Simulation summary

δ-hafnium nitride(001) surface, 11.3 Å film
functional: DFT-r2SCAN
workfunction: 2.13 eV
experiment: HfN (Fm-3m): work function = 3.7 eV

CSi₃(112̄0) surface in R3m, 5.1 Å film
functional: DFT-PBEsol
workfunction: 4.94 eV

B2 RuAl in Pm-3m, (110) surface, 8.4 Å film
functional: DFT-PBEsol
workfunction: 4.75 eV

Ca, (110) film, about 14 Å thick, with Sr for the outermost Ca
functional: AM05
workfunction: 2.52 eV

WPI in P6₃mc, 2D sheet, 1 layer
functional: PBE+D3(BJ)
workfunction: 3.02 eV

Sr₂AuC, slab cut parallel to the (001) plane, about 10 Å thick, with Al for the outermost Au
functional: DFT-PBE
workfunction: 2.30 eV

rock-salt titanium carbide(001) surface, 6.4 Å film
functional: DFT-r2SCAN
remark: doubtful
workfunction: 4.37 eV
experiment: work function = 3.8 eV ((001) face, experiment quoted from Oshima et al.)

RuIr in R-3m, (10-11) surface, 7.0 Å film
functional: DFT-PBE
workfunction: 5.12 eV